First-principles data

Q: What does PBEsol give for Zr3Pt2NiGe3 (P3m1) (-0.5% biaxial strain in the (11-20) plane)?
A: The direction-averaged hole mass mh (harmonic mean) is 0.541 m_0, the strain energy is 0.774 meV/atom and the mean in-plane stress σ∥ (positive = tensile) is -1.363 GPa.

Measurements on unstrained Cr2B (Fddd) find a band gap of 0 eV (a metal, no gap).
Task: estimate the SOGGA result for orthorhombic dichromium boride ((001) biaxial strain, ε = +2.4%).
Answer: theoretical band-gap energy 0.00 eV